ScAlO3 (R3c, rhombohedral), under biaxial strain of +1.6% in the (0001) plane by DFT-PBEsol → unit-cell parameter a 5.148 Å, length of lattice vector c 13.01 Å, calculated density 4.003 g/cm³, ⟨d_NN⟩ 1.931 Å, shortest O–neighbor distance in the first coordination shell 1.895 Å, longest O–neighbour distance in the first coordination sphere 2.202 Å [experiment: unstrained ScAlO3 (perovskite, Pnma): density = 4.28 g/cm³]
As2Te3, sheet by DFT-PBEsol → E_vac − E_CBM 3.71 eV
ordered K0.5Li0.5TaO3 (R3, rhombohedral), ε_[0001] = +2%, uniaxial by DFT-PBEsol → calculated bandgap energy 2.81 eV
ordered In0.5Ga0.5Se0.25Te0.75 (Fmm2, orthorhombic), ε_[010] = +1.5%, uniaxial by DFT-PBE → calculated bandgap energy 0.00 eV
CoCu2Sn (P4mm, tetragonal) by DFT-PBE → density of states N(E) averaged over approximately E_F ± 0.2 eV 0.652 states/eV per atom, average v_F 3.696 10⁵ m/s, spin polarisation near the Fermi level -35.36 %, largest on-site spin moment 1.042 μB
HfSe2, 2D form by DFT-r2SCAN → mean in-plane stiffness (2D Young's modulus) 73.55 N/m
SiIn (P63mc, hexagonal) by DFT-PBEsol → cell volume per atom 25.9 Å³/atom
ordered Na2AuSb0.5As0.5 (Amm2, orthorhombic), under biaxial strain of +0.75% in the (100) plane by DFT-PBE → cell volume per atom 25.1 Å³/atom
Ti2S3Te (P3m1), on the lattice of Mo2S3Te by vdW-DF-cx (remark: doubtful) → density of states N(E) averaged over approximately E_F ± 0.4 eV 0.607 states/eV per atom
Ge2SbScSe5, 2D form, -2% in-plane biaxial strain by DFT-r2SCAN (remark: doubtful) → ionisation energy 4.51 eV
Pb5C4Ge (R3m), at 0.5 GPa by DFT-r2SCAN → density of states N(E) averaged over approximately E_F ± 0.2 eV 0.180 states/eV per atom
Ta2NbN3 (P-6m2, hexagonal) by DFT (LDA) → calculated bandgap energy 0.00 eV
NaO4I (I41/a, tetragonal), ε_[110] = +2.4%, uniaxial by PW91 → min. optical phonon freq. at Γ (imag. as negative) 24.63 cm^-1
ordered Ge0.5Si0.5O2 (C2, monoclinic) by GLLB-SC → calculated bandgap energy 7.67 eV
TiVO4 (Pc) by DFT-PBEsol → unit-cell parameter a 5.413 Å, cell parameter along the b axis 4.561 Å, length of lattice vector c 5.397 Å, calculated density 4.484 g/cm³, ⟨d_NN⟩ 1.852 Å, angle between the a and c axes of the conventional cell 115.2 °
YInFe2O6 (R32, rhombohedral) by WC → total magnetic moment per atom 0.60 μB/atom
C (Fd-3m), -0.5% uniaxial strain along [110] by SevenNet-0 (machine-learned potential) → cell volume per atom 5.7 Å³/atom [experiment: unstrained C (Fd-3m): volume = 5.67 Å³/atom (293 K, diffraction)]
ZnMn3Te4 (P-3m1, trigonal) by DFT (LDA) → density of states N(E) averaged over approximately E_F ± 0.2 eV 0.748 states/eV per atom, spin polarisation near the Fermi level -17.73 %, largest on-site spin moment 3.679 μB
SnPtS2Te2 (P2/m), +0.75% biaxial strain in the (001) plane by PET-OMAD-S (machine-learned potential) → cell volume per atom 23.8 Å³/atom
SnHgSeTe, sheet by rev-vdW-DF2 → formation enthalpy -0.12 eV atom⁻¹
RhCuAl4 (P4/mmm, tetragonal) by SevenNet-l3i5 (machine-learned potential) → cell volume per atom 16.9 Å³/atom
EuAl4 (I4/mmm, tetragonal) by r²SCAN+rVV10 → largest on-site spin moment 6.502 μB
CsCl-type LiAu (Pm-3m, cubic) by SevenNet-0 (machine-learned potential) → formation enthalpy -0.52 eV atom⁻¹
MoAl2 (I41/amd), at 4 GPa by PW91 (remark: doubtful: the average over energy may be far from the value at the Fermi level itself, and can even change the other way) → density of states N(E) averaged over approximately E_F ± 0.4 eV 0.765 states/eV per atom
Pr2Ni17Si9 (Fmmm, orthorhombic) by DFT-PBE → formation enthalpy -0.59 eV atom⁻¹
rhombohedral BaTiO3 (R3m, rhombohedral), under biaxial strain of +1.5% in the (0001) plane by DFT-PBEsol → calculated bandgap energy 2.38 eV [experiment: unstrained BaTiO3 (P4mm): band gap = 3.05 eV (approximate value)]
Pb2SnTiO6 (R3m, rhombohedral), under biaxial strain of -2% in the (0001) plane by DFT-PBEsol → calculated min. direct gap 2.614 eV
TaTe4 (P4/mcc, tetragonal) by PET-OMAD-S (machine-learned potential) → formation enthalpy -0.26 eV atom⁻¹
Co3Fe (Pm-3m) by DFT (LDA) → density of states N(E) averaged over approximately E_F ± 0.2 eV 1.304 states/eV per atom, average v_F 2.822 10⁵ m/s, spin polarisation near the Fermi level -46.61 %, largest on-site spin moment 2.483 μB
AlBNAs (R3m, rhombohedral) by DFT-PBEsol → cell volume per atom 12.4 Å³/atom
V6O7F5 (Amm2, orthorhombic), ordered Amm2 structure with 60% unlike-atom pairs by DFT-r2SCAN (remark: doubtful: it includes the strain energy of another functional's geometry) → energy difference ΔE with respect to the Amm2 arrangement having 62% dissimilar-atom pairs -0.005 meV/atom
MnFe2Ni9 (Cmmm), at 6 GPa by DFT (LDA) → density of states N(E) averaged over approximately E_F ± 0.4 eV 0.970 states/eV per atom, spin polarisation near the Fermi level -20.31 %, largest on-site spin moment 2.938 μB